DFT results

K2PdH2 (space group I4/mmm, tetragonal) / HSE06 / cell volume per atom 21 A^3/atom
Y2CuAgSn (space group Amm2), at 4 GPa / HSE06 / cell volume per atom 22 A^3/atom
Hg3CdSe2Te2 (space group R3m, rhombohedral) / PBEsol / cell volume per atom 31 A^3/atom
LaHI2 (space group R3m, rhombohedral) / r²SCAN+D3(BJ) / cell volume per atom 30 A^3/atom
CsLiGeF6 (space group P312, trigonal), (0001) in-plane biaxial strain of +3% / optB88-vdW / cell volume per atom 17 A^3/atom
LaAg3In2 (space group Cmmm) / r2SCAN / cell volume per atom 23 A^3/atom
MgRhCu2 (space group P4/mmm, tetragonal) / PBEsol / cell volume per atom 13 A^3/atom
SnGe5 (space group Imm2) / r2SCAN / cell volume per atom 25 A^3/atom
CsCuS (space group Cmcm, orthorhombic) / PBEsol / cell volume per atom 36 A^3/atom
Nb2O5 (space group C2/m, monoclinic) / PET-OMAD-S (machine-learned potential) (remark: doubtful: a label or description may not fit the structure that was computed) / cell volume per atom 18 A^3/atom [experiment: volume 14.64 Å³/atom (diffraction)]
CuPd2In (space group Fm-3m, cubic) / OFR2 / cell volume per atom 15 A^3/atom
LaPdCu2 (space group R3m) / r2SCAN / cell volume per atom 19 A^3/atom
Zn3SeC3 (space group P-6m2) / SevenNet-l3i5 (machine-learned potential) / cell volume per atom 13 A^3/atom
YCuGa2Al4 (space group P4/mmm, tetragonal) / MACE-MPA-0 (machine-learned potential) / cell volume per atom 18 A^3/atom
SnPb3SSe3 (space group R3m) / r2SCAN / cell volume per atom 28 A^3/atom
Au2InGaSe4 (space group I-4) / r2SCAN / cell volume per atom 26 A^3/atom
CsCu3O2 (space group P-3m1) / PBEsol / cell volume per atom 20 A^3/atom [experiment: volume 21.65 Å³/atom (diffraction)]
Pd2In3 (space group P-3m1, trigonal), (0001) in-plane biaxial strain of -2.4% / PET-OMat-S (machine-learned potential) / cell volume per atom 20 A^3/atom
Sc4SnC2Sb (space group P-6m2, hexagonal) / HSE12s / cell volume per atom 18 A^3/atom
Pt2SeS (space group Fmmm), -1.5% uniaxial strain along [100] / OFR2 / cell volume per atom 20 A^3/atom
Ti2CuGe (space group P4/mmm, tetragonal), (001) in-plane biaxial strain of +1% / r2SCAN / cell volume per atom 15 A^3/atom
Al4PAs2Sb (space group I-4) / HSE06 / cell volume per atom 24 A^3/atom
ZnS (space group R-3m, rhombohedral) / r²SCAN+D3(BJ) / cell volume per atom 20 A^3/atom [experiment: ZnS (4-layer polytype, P63mc): volume 19.81 Å³/atom (diffraction)]
In3GaSb2 (space group P-3m1, trigonal) / HSE06 / cell volume per atom 26 A^3/atom
CCl2F2 (space group Fdd2, orthorhombic) / r²SCAN+D3(BJ) / cell volume per atom 20 A^3/atom
CdZn3SeTe3 (space group R3m), at 8 GPa / r²SCAN+D4 / cell volume per atom 25 A^3/atom
Ti (space group P6/mmm), +2.4% uniaxial strain along [1-100] / PBEsol / cell volume per atom 17 A^3/atom [experiment: unstrained Ti (P63/mmc): volume 17.66 Å³/atom (diffraction)]
Mg2In3 (space group R-3m, rhombohedral) / AM05 / cell volume per atom 24 A^3/atom
Ta3NbN2 (space group P3m1, trigonal) / r2SCAN / cell volume per atom 13 A^3/atom
CaBiS2Br (space group C2/m, monoclinic) / WC / cell volume per atom 27 A^3/atom
Pt2Ni3 (space group R-3m) / HISS (remark: doubtful) / cell volume per atom 13 A^3/atom
Y2PdCd (space group P4/mmm, tetragonal) / r2SCAN / cell volume per atom 24 A^3/atom